DFT results

crystal, space group, system, theory, result, measured
CuAu-type CuInS2, -, -1.5% biaxial strain in the (110) plane, revTPSS, cell volume per atom 21.2 Å³ per atom, unstrained CuInS2 (I-42d): volume 21.22 Å³/atom (diffraction)
HRbS, Cmcm, -2% biaxial strain in the (001) plane, r2SCAN, elastic strain energy 1.506 meV per atom; average of the two in-plane principal stresses (tension taken as positive) -0.475 GPa, -
Al2F4V, I4/mmm, on the lattice of VTl2F4, PBEsol, minimum optical phonon frequency ω_min at the Γ point (imaginary modes negative) 19.66 cm^-1, -
AlGa2N2P, Imm2, -, r2SCAN, unit-cell parameter a 3.391 Å; lattice constant b 10.14 Å; lattice constant c 4.789 Å; density ρ 4.548 g/cm3; mean nearest-neighbour (NN) spacing 1.989 Å; average bond length from P to its 4 closest atoms 2.296 Å, -
ordered In0.5Ga0.5P0.25As0.75, P3m1, +1.2% uniaxial strain along [0001], PBEsol, cell volume per atom 24.9 Å³ per atom, -
Na3NbSe4, I-43m, -, PBEsol, modulus of elasticity (Hill average) 9.54 GPa; Poisson's ratio νH in the Hill approximation 0.430, -
chalcopyrite CdGeP2, -, "+1% biaxial strain in the (001) plane, other dimensions held", LDA, theoretical energy gap 0.68 eV, unstrained CdGeP2 (I-42d): band gap 1.8 eV
Al4PtRh3, P4/mmm, -, PBEsol, theoretical energy gap 0.00 eV, -